Formula	Symmetry	Case	Method	Remark	Result	expt.
AlBiO4	No. 65	-	HSE06 hybrid DFT	-	calculated smallest direct gap 1.377 eV	-
TiMo2Sb	P42/mmc	-	optB88-vdW	doubtful: it includes the strain energy of another functional's geometry	energy of formation -0.13 eV per atom	-
CaRu2Ga3	P6/mmm	-	r2SCAN meta-GGA	-	energy of formation -0.39 eV per atom	-
A15 trichromium silicide	-	-1.2% biaxial strain parallel to (001)	DFT (PBEsol)	-	volume 10.9 Å³ per atom	unstrained Cr3Si (Pm-3n): volume = 11.81 Å³/atom (diffraction)
BaAg2TiF8	P2/m	at 8 GPa	r2SCAN meta-GGA	-	static permittivity 8.5	-
B20 PtAl	-	-0.8% biaxial strain parallel to (111)	DFT (PBEsol)	-	volume 14.3 Å³ per atom	-
NaLiMgSe2	P3m1	-	HSE06+BSE	-	refractive index at 589 nm with excitons 2.428	-
CdPbSb2	No. 122	-	TM	-	density of states within about 0.2 eV of the Fermi level 0.104 states/eV per atom	-
Cr3Si-type V3Pt	-	+1.6% biaxial strain parallel to (001)	HSE06 hybrid DFT	-	density of states within about 0.2 eV of the Fermi level 0.928 states/eV per atom; energy relative to the unstrained cell 10.89 meV/atom; mean in-plane stress, positive in tension 8.014 GPa	-
Na2Bi2O2SSe	No. 99	uniaxially strained by +0.75% along [001]	r2SCAN meta-GGA	-	volume 19.2 Å³ per atom	-
BaAgZn2Ga	No. 44	under an applied pressure of 4 GPa	HSE06 hybrid DFT	-	calculated band gap 0.00 eV	-
Li2BaSbP	No. 107	-	r2SCAN meta-GGA	-	volume 23.5 Å³ per atom	-
TlP	I4/m	at 1 GPa	r2SCAN meta-GGA	-	density of states within about 0.2 eV of the Fermi level 0.299 states/eV per atom	-
Zr4CN3	No. 47	-	HSE06 hybrid DFT	-	density of states within about 0.2 eV of the Fermi level 0.263 states/eV per atom; shear modulus (Hill average) 177.2 GPa; Young's modulus (Hill average) 434.6 GPa; Poisson's ratio (Hill average) 0.226; longitudinal speed of sound in a polycrystal 8.357 km/s; transverse speed of sound in a polycrystal 4.972 km/s	-
Au3Ag	Pmm2	at 4.5 GPa	DFT (PBEsol)	-	density of states within about 0.2 eV of the Fermi level 0.329 states/eV per atom; mean Fermi velocity 10.01 10⁵ m/s	-
CV2	P-3m1	+1.2% uniaxial strain along [11-20]	DFT-LDA	-	volume 10.3 Å³ per atom	unstrained CV2 (Pbcn): volume = 10.99 Å³/atom (diffraction)